DFT results

formula & space group & case & theory & remark & result & experiment \\
\hline
Mo3ReS8 & Imm2 & +1% biaxial strain in the (010) plane & PBE+D3(BJ) & - & d$_{max}$ from Mo to its first coordination shell 2.443 Å; (010) out-of-plane strain -0.468 % & - \\
Co3Fe & C2/m & +2.4% biaxial strain in the (001) plane, other dimensions held & MEAM (force field) & - & strain energy 17.99 meV atom⁻¹; average in-plane stress (tensile positive) 9.773 GPa & - \\
gallium(III) chloride (GaCl$_{3}$) & - & two-dimensional crystal & r2SCAN & - & electron affinity 3.8 eV & - \\
InScAl2O6 & P21/c & - & MACE-MPA-0 (machine-learned potential) & without LO-TO splitting & ω$_{max}$(Γ) 756 1/cm & - \\
ordered Mg$_{0.75}$Hg$_{0.25}$O & Cmmm & - & PBE & - & length of lattice vector a 6.365 Å; length of lattice vector b 8.903 Å; lattice constant c 3.138 Å; mass density 6.304 g/cm3; mean nearest-neighbour distance 2.163 Å; shortest O nearest-neighbour distance 2.091 Å & - \\
KBe$_{2}$BO$_{3}$F$_{2}$ & R$\bar{3}$c & - & SevenNet-0 (machine-learned potential) & - & average volume per atom 12 Å³ per atom & volume = 11.75 Å³/atom (291 K, diffraction) \\
WAsBr & - & two-dimensional crystal, strained +0.5% along both in-plane axes & PBEsol & doubtful & electronic DOS in a window of about ±0.2 eV centered on the Fermi energy 0.234 states/eV per atom & - \\
scheelite-type calcium tungsten oxide & - & external pressure of 6 GPa & PBE & - & average volume per atom 13 Å³ per atom & CaWO4 (I41/a) at ambient pressure: volume = 13.03 Å³/atom (diffraction) \\
AuAlS$_{2}$ & P$\bar{3}$m1 & - & LAK & - & formation energy from the elements -0.5 eV per atom & - \\
α-titanium & - & under biaxial strain of +1% in the (0001) plane & MEAM (force field) & - & frequency of the lowest Γ-point optical mode (negative values denote imaginary frequencies) 135.1 1/cm & - \\
hafnia (HfO$_{2}$) & P4$_{2}$/nmc & under biaxial strain of +0.5% in the (001) plane & PET-OMAD-S (machine-learned potential) & - & strain energy 0.945 meV atom⁻¹; average in-plane stress (tensile positive) 2.766 GPa & - \\
LuBa2Cu3O6 & P4/mmm & - & PBEsol & - & electronic DOS in a window of about ±0.4 eV centered on the Fermi energy 0.380 states/eV per atom & - \\